Calculated properties

Within r2SCAN, ScInSn2 (space group P4/mmm) is found to have an E_f of -0.28 eV atom⁻¹.
Within r2SCAN, trigonal Ba3CdOs2O9 (space group #164) is found to have an E_f of -2.10 eV atom⁻¹.
Within r2SCAN, monoclinic Mg2Ru5Sn3 (space group #12) is found to have an E_f of -0.14 eV atom⁻¹.
tetragonal YOCl was studied in r2SCAN, where its E_f equals -3.42 eV atom⁻¹. In experiments on it, the formation enthalpy is -1020 kJ/mol (powder, 298 K, oxide melt drop solution calorimetry).